r2SCAN gives the (20-21) Lu5Si3C surface in P63/mcm a surface energy per unit area of 1.4 J/m^2.
r²SCAN+U gives CaTiMoP3O12 in R3c a magnetization M of 0.0 Bohr magnetons per atom.
r2SCAN predicts that V8MgCa7O16 in C2/m has a largest site-resolved magnetic moment of 2.12 μB, a magnetisation μ0M of 0.00 T and an energy by which FM order is favored over the best competing order of -189 meV per magnetic atom.
r2SCAN predicts that Zn2Pt3 in P-3m1 has a crystallographic density Dx of 15.34 g cm⁻³, an energy relative to competing phases of 148 meV per atom, a cohesive energy of 4.37 eV/atom and a total DOS at the Fermi energy of 0.38 per eV per atom.
r2SCAN gives Tl2MgSnS4 in I-42m a volume per atom of 26 Å³/atom.
r2SCAN predicts that TcW6Ba24SbO48 in Fm-3m has a magnetization M of 0.0 Bohr magnetons per atom.
HSE06 gives Ga2SrB2O7 in Cmcm a calculated minimum direct energy gap of 6.07 eV and a calculated electronic band gap Eg with SOC included of 5.99 eV.
r2SCAN predicts that SnIn2ZnO6 in R3 has a crystallographic density Dx of 7.02 g cm⁻³, an energy relative to competing phases of 40 meV per atom and a cohesive energy of 4.43 eV/atom.
r²SCAN+rVV10 predicts that Cu8GeS6 in Pmn21 has a volume per atom of 16 Å³/atom. In experiments on it, the volume is 16.15 Å³/atom (293 K, diffraction).
r²SCAN+rVV10 predicts that Cu2PSe3 in Imm2 has a shear modulus of elasticity of 28 GPa and a Young's modulus of 74 GPa.
r²SCAN+rVV10 predicts that a potassium interstitial in Cd2Hg2MgTe5 in I-4m2 (remark: may include the filling of a band) has a voltage on addition of one K atom of 0.58 V.
r²SCAN+rVV10 gives cubic Ag2O in Pn-3m a magnetization M of 0.0 Bohr magnetons per atom.
HSE06+TS (on r²SCAN+D4's structures) predicts that AgLiCl4 in C2/c (scheme: MBD-FI, parts: layers) (remark: unreliable with an alkali metal) has a HSE06+TS exfoliation energy of 16.1 meV Å⁻².
r2SCAN predicts that Sn3La2 in P-1 has a crystallographic density Dx of 6.96 g cm⁻³, an energy relative to competing phases of -8 meV per atom, a cohesive energy of 4.37 eV/atom and a total DOS at the Fermi energy of 0.43 per eV per atom.
the study of doping limits (r²SCAN, against HSE06's band edges) gives Na4Sn3S8 in C2/c an n-type Fermi-level limit below EC of 0.41 eV and an EF − EV at the p-type doping limit of 0.74 eV.
r2SCAN gives the (112) GaZn3Ca surface in I4mm a surface energy per unit area of 1.0 J/m^2.
PBEsol gives AlNb3C in Cmcm a shear modulus of elasticity of 106 GPa and a Young's modulus of 269 GPa.
HSE06 predicts that RbAuI3 in C2/m has a calculated minimum direct energy gap of 0.93 eV and a calculated electronic band gap Eg with SOC included of 0.78 eV. In experiments on RbAuI3 (C2/m), the band gap is 1.11 eV (distorted double perovskite, monoclinic, powder absorption spectroscopy).
r2SCAN gives NiPbSr3O6 in R-3c a heat of formation of -2.1 eV/atom.
the spin-polarised Bethe-Salpeter equation (on G0W0's levels from HSE06) predicts that VO in Pmmn has a lowest d–d excitation energy from the Bethe–Salpeter equation of 1.50 eV.
r²SCAN+rVV10 predicts that MnPdF6 in R-3 has a magnetization M of 0.1 Bohr magnetons per atom.
r²SCAN+rVV10 gives the (401) Sn2Pb2La5 surface in Cmce (remark: perhaps lowered by a distortion) a surface energy per unit area of 1.1 J/m^2.
r2SCAN gives the (0001) In2TeSe surface in R3m a surface energy per unit area of 0.0 J/m^2.
r²SCAN+rVV10 predicts that BiHo5Te5 in C2/m has a volume per atom of 31 Å³/atom.
r2SCAN predicts that Cu3SbSe4 in P-43m has a heat of formation of -0.2 eV/atom. Experiment gives Cu3SbSe4 (I-42m) a formation enthalpy of -178 kJ/mol (at 298 K, by electromotive force measurements).
derived from a search for surface states (r²SCAN) gives defect chalcopyrite Al2ZnTe4 (remark: may differ on a face or cut of like energy) a surface band gap as a percentage of the bulk gap at the semi-local level of 70 %.
r²SCAN+rVV10 gives the (21-32) In3CuSc5 surface in P63/mcm a workfunction of 3.6 eV.
r²SCAN+rVV10 predicts that AlCu5Pd4 in P-1 has a crystallographic density Dx of 9.92 g cm⁻³, an energy relative to competing phases of 32 meV per atom, a cohesive energy of 4.52 eV/atom and a total DOS at the Fermi energy of 0.26 per eV per atom.
LDA predicts that the (010) GaZr3O surface in Cmcm has a surface energy per unit area of 1.9 J/m^2.
r2SCAN gives RhNb in P2/m a heat of formation of -0.4 eV/atom.
RPBE gives the (20-1) Au7Pd5 surface in C2/m a surface energy per unit area of 0.9 J/m^2.
r²SCANh gives Nb8AlGa7O32 in Cm a heat of formation of -2.7 eV/atom.